First-principles data

GW (G0W0@r²SCAN) run on VMoF₆ in R-3, Mo(V)× defect, 32-atom host supercell finished: calculated largest Eg near the Fermi energy = 2.103 eV, calculated HOMO-LUMO energy gap ΔEHL = 2.103 eV
HSE06 run on Zn₈S₄Se₃Te in Pmm2 finished: calculated largest Eg near the Fermi energy = 1.857 eV, calculated HOMO-LUMO energy gap ΔEHL = 1.857 eV
HSE06 run on CsNiF₃ in R3m, Co(Ni) defect (site 1 of 2), 1 in every 6 substituted finished: calculated largest Eg near the Fermi energy = 4.874 eV, calculated HOMO-LUMO energy gap ΔEHL = 4.874 eV, total spin moment ms of the cell = 5 μ_B, highest spin moment of any atom = 2.719 μ_B
HSE06 run on IrGeSe in P-1, Te(Se) defect, 1 in every 12 substituted finished: calculated largest Eg near the Fermi energy = 1.420 eV, calculated HOMO-LUMO energy gap ΔEHL = 1.420 eV
TASK run on NiC₄N₆ in P4₂/mnm, Ga(C) defect, 1 in every 16 substituted finished: calculated largest Eg near the Fermi energy = 1.188 eV, calculated HOMO-LUMO energy gap ΔEHL = 1.188 eV
HSE06 run on TaIrCoAl in R3m finished: calculated largest Eg near the Fermi energy = 1.066 eV, calculated HOMO-LUMO energy gap ΔEHL = 1.066 eV, highest spin moment of any atom = 1.823 μ_B
PBEsol run on SrHOI in P6₃mc, S(I) defect, 1 in every 8 substituted (remark: doubtful: the moment doesn't fit the electron count, so bands are partly filled on this k-mesh) finished: calculated largest Eg near the Fermi energy = 3.218 eV, calculated HOMO-LUMO energy gap ΔEHL = 0.000 eV
HSE06 run on AgCd2GaS2Se2 in Pm, Zn substituting for Ga, 1 in 4 finished: calculated largest Eg near the Fermi energy = 0.506 eV, calculated HOMO-LUMO energy gap ΔEHL = 0.000 eV
B3PW91 run on MgZn₃S₃Te in Pm finished: calculated largest Eg near the Fermi energy = 2.518 eV, calculated HOMO-LUMO energy gap ΔEHL = 2.518 eV
HSE12s run on SrBiBS₄ in P-1 finished: calculated largest Eg near the Fermi energy = 2.524 eV, calculated HOMO-LUMO energy gap ΔEHL = 2.524 eV
EV93 run on wurtzite GaAs in P6₃mc, Ti(Ga) defect, 1 in every 24 substituted finished: calculated largest Eg near the Fermi energy = 0.678 eV, calculated HOMO-LUMO energy gap ΔEHL = 0.000 eV [experiment: undoped GaAs (zincblende, F-43m): band gap 1.42 eV (298 K)]
HSE06 run on MgZnSeTe in R3m, v(Te)× defect, 28-atom host supercell finished: calculated largest Eg near the Fermi energy = 1.324 eV, calculated HOMO-LUMO energy gap ΔEHL = 1.324 eV
PBEsol run on In₂GaAl₃N₆ in R3, v(N)× defect (site 1 of 4), 48-atom host supercell finished: calculated largest Eg near the Fermi energy = 1.911 eV, calculated HOMO-LUMO energy gap ΔEHL = 0.000 eV
r2SCAN run on beta-B₃Si, Pt(B) defect (site 2 of 4), 1 in every 24 substituted finished: calculated largest Eg near the Fermi energy = 0.438 eV, calculated HOMO-LUMO energy gap ΔEHL = 0.000 eV [experiment: undoped B3Si (Imma): band gap 2.0 eV (diffuse reflectance)]
GW (G0W0@HSE06) run on Si₆C₅Ge in C222 finished: calculated largest Eg near the Fermi energy = 1.064 eV, calculated HOMO-LUMO energy gap ΔEHL = 1.064 eV
HSE06 run on Ag₂GeSTe₂ in Cm, Mg(Ag) defect, 1 in every 12 substituted finished: calculated largest Eg near the Fermi energy = 0.356 eV, calculated HOMO-LUMO energy gap ΔEHL = 0.000 eV
HSE06 run on K₂CuP in Cmcm, v(P)× defect, 32-atom host supercell finished: calculated largest Eg near the Fermi energy = 0.846 eV, calculated HOMO-LUMO energy gap ΔEHL = 0.187 eV, total spin moment ms of the cell = 1 μ_B, highest spin moment of any atom = 0.041 μ_B
HSE06 run on Ga₅Al₃As₈ in P-4m2, Sn(Ga) defect (site 2 of 2), 1 in every 20 substituted (remark: doubtful: the k-mesh, or the interpolation on it, may be too coarse) finished: calculated largest Eg near the Fermi energy = 1.600 eV
r²SCAN+D3(BJ)-ATM run on AgAsO₃ in R-3, Asᵢ× defect, 30-atom host supercell finished: calculated largest Eg near the Fermi energy = 1.863 eV, calculated HOMO-LUMO energy gap ΔEHL = 0.000 eV
HSE06 run on Ba₂Mg₂Sb₂O in P6₃/mmc, v(Ba)× defect (3-fold site), 42-atom host supercell (remark: doubtful: a hybrid seldom loses a moment, so this one has probably kept a false state from its start) finished: calculated largest Eg near the Fermi energy = 1.310 eV, calculated HOMO-LUMO energy gap ΔEHL = 0.000 eV, total spin moment ms of the cell = 0.000 μ_B, highest spin moment of any atom = 0.000 μ_B
HSE06 run on CdHgZn6Se8 in P-42m finished: calculated largest Eg near the Fermi energy = 1.858 eV, calculated HOMO-LUMO energy gap ΔEHL = 1.858 eV
DSH run on Sc3GaO6 in R-3, Pb substituting for Sc, 1 in 12 finished: calculated largest Eg near the Fermi energy = 2.719 eV, calculated HOMO-LUMO energy gap ΔEHL = 2.000 eV, total spin moment ms of the cell = 1 μ_B, highest spin moment of any atom = 0.218 μ_B
HSE06 run on ZnIn₂VO₆ in P1 finished: calculated largest Eg near the Fermi energy = 2.898 eV, calculated HOMO-LUMO energy gap ΔEHL = 2.898 eV, highest spin moment of any atom = 0.812 μ_B
HSE03 run on AgNO3 in R-3c, neutral O vacancy, 30-atom cell finished: calculated largest Eg near the Fermi energy = 3.392 eV, calculated HOMO-LUMO energy gap ΔEHL = 3.392 eV
RS-DDH run on SrLaCuTe3 in P-1, neutral Cu-on-La antisite, 36-atom cell (remark: doubtful: the moment doesn't fit the electron count, so bands are partly filled on this k-mesh) finished: calculated largest Eg near the Fermi energy = 0.690 eV, calculated HOMO-LUMO energy gap ΔEHL = 0.000 eV, total spin moment ms of the cell = 1 μ_B, highest spin moment of any atom = 0.181 μ_B
CAM-B3LYP run on cation-ordered rocksalt Li₃NbO₄, N(O) defect (next to 3 Li and 3 Nb), 1 in every 16 substituted (remark: doubtful) finished: calculated largest Eg near the Fermi energy = 5.380 eV
r²SCANh run on CsPbInCl₆ in P312 finished: calculated largest Eg near the Fermi energy = 4.646 eV, calculated HOMO-LUMO energy gap ΔEHL = 4.646 eV
DD-RSH-CAM run on Ga₅AlAs₄Sb₂ in Pmm2 (remark: doubtful: the k-mesh, or the interpolation on it, may be too coarse) finished: calculated largest Eg near the Fermi energy = 1.011 eV, calculated HOMO-LUMO energy gap ΔEHL = 1.011 eV
DSH run on MnWO4 in Cmcm (remark: not the ground state) finished: calculated largest Eg near the Fermi energy = 5.807 eV, calculated HOMO-LUMO energy gap ΔEHL = 5.807 eV, highest spin moment of any atom = 4.475 μ_B [experiment: MnWO4 (P2/c): ordered moment 4.6 μB (for Mn, at a low temperature, by neutron powder diffraction, on a polycrystal)]
HISS run on Hg₅O₄Br₂ in Ibam finished: calculated largest Eg near the Fermi energy = 1.757 eV, calculated HOMO-LUMO energy gap ΔEHL = 1.757 eV
HSE06 run on Cs₅HBr₄ in Fmmm finished: calculated largest Eg near the Fermi energy = 3.683 eV, calculated HOMO-LUMO energy gap ΔEHL = 3.683 eV
HSE06+D3(BJ) run on As2S3 in Pnma, Ge substituting for As (5-fold site), 12.5% Ge finished: calculated largest Eg near the Fermi energy = 0.667 eV, calculated HOMO-LUMO energy gap ΔEHL = 0.000 eV [experiment: undoped As2S3 (amorphous): optical gap 2.28 eV (300 K, photon energy where absorption coefficient is 100 cm-1, optical absorption)]